YAlGe (Cmcm): calculated and measured properties

### Volume
| source | value | notes |
|---|---|---|
| PET-OMat-S (machine-learned potential) | 20.46 Å³/atom | calculated |
| SevenNet-l3i5 (machine-learned potential) | 20.59 Å³/atom | calculated |
| MACE-MPA-0 (machine-learned potential) | 20.39 Å³/atom | calculated |
| r2SCAN+D3(BJ) | 22.15 Å³/atom | calculated |
| DFT (PBE) | 20.51 Å³/atom | calculated |
| HSE06 hybrid DFT | 22.45 Å³/atom | calculated |
| AM05 | 21.66 Å³/atom | calculated |
| PET-OMAD-S (machine-learned potential) | 19.8 Å³/atom | calculated |
| r2SCAN meta-GGA | 20.27 Å³/atom | calculated |
| DFT-LDA | 19.2 Å³/atom | calculated |
| DFT (PBEsol) | 19.84 Å³/atom | calculated |
| expt. | 20.31 Å³/atom | diffraction |